Simulation summary

Formula  Space group  Case  measured  Theory  Calculated energy gap [eV]
MoS₄W  Pm, No. 6  isolated sheet, 3-layer stack  MoS4W (alloy, P63/mmc): band gap 2.2 eV (1 layer, 300 K, scanning tunnelling spectroscopy)  revTPSS  1.04
PbCdSeTe  R3m  (11-20) surface, 4.3 Å film  -  HSE06  2.40